DFT results

Ba<sub>7</sub>LaCoFe<sub>3</sub>S<sub>16</sub> (Pm, #6) by r2SCAN+rVV10 -> formation energy from the elements -1.65 eV per atom
Sr<sub>5</sub>Co<sub>16</sub>Si<sub>8</sub> (Cmmm, #65) by r2SCAN -> average volume per atom 18.9 Å³ per atom
HfTi<sub>2</sub>O<sub>6</sub> (C2/m, #12) by r2SCAN -> formation energy from the elements -3.43 eV per atom
Y<sub>3</sub>Pd<sub>20</sub>Ge<sub>6</sub> (Fm-3m, #225) by r2SCAN -> K<sub>0</sub> 153 GPa
BaLaSiN3 (Cmce) by r2SCAN -> ε<sub>elec</sub> from r2SCAN 6.25
LiRu7 (P-3m1) by r2SCAN -> net spin moment 0.00 Bohr magnetons per atom
CaB<sub>2</sub>C<sub>2</sub> (P4/mbm, #127) by HSE06 -> computed electronic band gap 0.00 eV
ScTi<sub>2</sub>N<sub>3</sub> (Immm, #71), (103) surface plane by r2SCAN -> surface formation energy 1.45 J/m^2
CaIrO3 (Pbam) by r2SCAN (remark: the magnetic order is undecided) -> net spin moment 0.01 Bohr magnetons per atom; vs experimental value: CaIrO3 (Cmcm): saturation moment per atom = 0.008 μB (polycrystal, 5 K, SQUID magnetometry)
Fe<sub>6</sub>Ga<sub>2</sub>B (P-62m, #189), (10-10) surface plane by r2SCAN -> F adsorption energy (r2SCAN) -1.12 eV
CsY<sub>2</sub>Te<sub>3</sub> (P6<sub>3</sub>/mmc, #194), (0001) surface plane by r2SCAN+rVV10 -> surface formation energy 0.45 J/m^2
Gd6AcSc7O14 (R-3) by r2SCAN -> mass density 5.67 g/cm3, signed distance to the hull of all other phases (positive above) 122 meV per atom, cohesive energy E<sub>c</sub> 6.48 eV per atom
RbCu(OH)<sub>4</sub> (C2/m, #12) by r2SCAN+rVV10 -> K<sub>0</sub> 33 GPa
Cs<sub>2</sub>BaSc<sub>9</sub>Hf<sub>6</sub>N<sub>18</sub> (P-31m, #162) by r2SCAN -> net spin moment 0.00 Bohr magnetons per atom
Er<sub>4</sub>Ir<sub>3</sub>Pt<sub>9</sub> (Pm-3m, #221) by r2SCAN -> K<sub>0</sub> 206 GPa
K<sub>2</sub>Mo<sub>3</sub>O<sub>10</sub> (Pnma, #62) by r2SCAN -> formation energy from the elements -2.19 eV per atom